{"formula": "SnGeO4", "case": "film, in (100) orientation,, ~10 Å slab cut parallel to the {110} planes of the tetragonal parent structure", "xc": "DFT-PBEsol", "EA [eV]": 7.12}
{"formula": "skippenite (Bi2Se2Te)", "sg": "R-3m", "case": "2D sheet, 1L", "xc": "PBE+D3(BJ)", "EA [eV]": 4.71}
{"formula": "InGa2As3", "sg": "P3m1", "case": "(11-20)-oriented surface, 4.1 Å slab", "xc": "optB88-vdW", "EA [eV]": 3.61}
{"formula": "In2GaAs2Sb", "sg": "Imm2", "case": "(100)-oriented surface, 8.8 Å slab", "xc": "DFT-PBEsol", "EA [eV]": 4.04}
{"formula": "Sr2MoRuO6", "sg": "I4/m", "case": "(100)-oriented surface, 11.2 Å slab", "xc": "DFT-PBE", "EA [eV]": 3.83}
{"formula": "Ga2TeSe", "case": "2D sheet", "xc": "DFT-PBEsol", "remark": "doubtful", "EA [eV]": 3.83}
{"formula": "Ga3P2As", "sg": "P3m1", "case": "(11-20)-oriented surface, 3.9 Å slab", "xc": "MS2", "EA [eV]": 3.71}
{"formula": "Sb2SeTe2", "sg": "Cm", "case": "sheet, 1 layer", "xc": "r2SCAN+rVV10", "remark": "doubtful", "EA [eV]": 4.47}
{"formula": "GeSc2SeTe3", "sg": "Imm2", "case": "(010) surface, 8.8 Å film", "xc": "DFT-PBEsol", "EA [eV]": 4.02}
{"formula": "AlN", "case": "sheet", "xc": "DFT-PBE", "EA [eV]": 2.42}
{"formula": "Mo2S3Se", "sg": "Cm", "case": "sheet, 1 layer", "xc": "HSE06@PBE", "remark": "doubtful", "EA [eV]": 3.85}
{"formula": "cubic cadmium telluride", "case": "(110)-oriented surface, 9.3 Å slab", "xc": "DFT-HSE06", "EA [eV]": 3.70, "expt.": "CdTe (F-43m): electron affinity = 4.28 eV (p-type)"}
{"formula": "strontium chloride (SrCl2)", "case": "film, in (010) orientation,, ≈13 Å thick, Cl → Br substitution at the outermost Cl sites", "xc": "DFT-HSE06", "EA [eV]": 2.27}
{"formula": "PbSn3O4", "sg": "Amm2", "case": "2D sheet, 1L", "xc": "r2SCAN+rVV10", "remark": "doubtful", "EA [eV]": 2.80}
{"formula": "wurtzite ZnSe", "sg": "P63mc", "case": "(10-10) surface, 3.4 Å film", "xc": "PBE+D3(BJ)", "EA [eV]": 3.03, "expt.": "ZnSe (F-43m): electron affinity = 4.06 eV"}
{"formula": "Cd4ZnTe5", "sg": "R3m", "case": "(11-20) surface, 4.5 Å film", "xc": "DFT-r2SCAN", "EA [eV]": 3.21}
{"formula": "orthorhombic tin monosulfide", "sg": "Pnma", "case": "(010)-oriented surface, 6.0 Å slab", "xc": "DFT (LDA)", "remark": "doubtful", "EA [eV]": 4.46, "expt.": "SnS (Pnma): electron affinity = 3.65 eV (single crystal, 300 K, XPS and IPES)"}
{"formula": "CuPt-ordered GaAlAs2", "sg": "R3m", "case": "(11-20)-oriented surface, 4.0 Å slab", "xc": "DFT-PBEsol", "EA [eV]": 3.78}
{"formula": "AgCuAl2O4", "sg": "P-6m2", "case": "(11-20)-oriented surface, 7.3 Å slab", "xc": "vdW-DF-cx", "EA [eV]": 3.71}
{"formula": "ilmenite-type lithium niobate", "case": "(10-11)-oriented surface, 8.7 Å slab", "xc": "DFT-PBE", "EA [eV]": 3.67, "expt.": "LiNbO3 (R3c): electron affinity = 1.5 eV"}
{"formula": "Al2PAs", "sg": "P3m1", "case": "(11-20)-oriented surface, 5.9 Å slab", "xc": "PBE+D4", "EA [eV]": 4.50}
{"formula": "CrOCl", "sg": "Pmmn", "case": "sheet, 1 layer", "xc": "LDA+U", "EA [eV]": 5.45}
{"formula": "orthorhombic tin selenide", "sg": "Pnma", "case": "2D sheet, 2 monolayers", "xc": "rev-vdW-DF2", "EA [eV]": 3.72, "expt.": "SnSe (orthorhombic (GeS-type, Pnma)): electron affinity = 4.03 eV ((100) face, photoemission plus optical absorption)"}
{"formula": "Al6As5P", "sg": "P31m", "case": "(10-10) surface, 18.1 Å film", "xc": "DFT-HSE06", "EA [eV]": 3.65}